| Formula | Symmetry | System | Functional | Result | experimental value |
|---|---|---|---|---|---|
| AgIn$_{3}$Sb$_{2}$Te$_{2}$ | P$\bar{4}$m2 | no spin | r²SCAN+rVV10 | calculated E$_{g}$^dir 0.10 eV | - |
| lead sulfate | Cmcm | - | DFT (PBE) | magnetic moment per atom 0.00 Bohr magnetons per atom | - |
| Sr2LuPaO6 | P21/c | - | hybrid DFT (HSE06) | calculated electronic band gap 5.20 eV | - |
| FeSnF$_{6}$ (iron tin fluoride) | R$\bar{3}$ | - | DFT (PBE) | average volume per atom 15.3 Å³ per atom | volume 14.09 Å³/atom (diffraction) |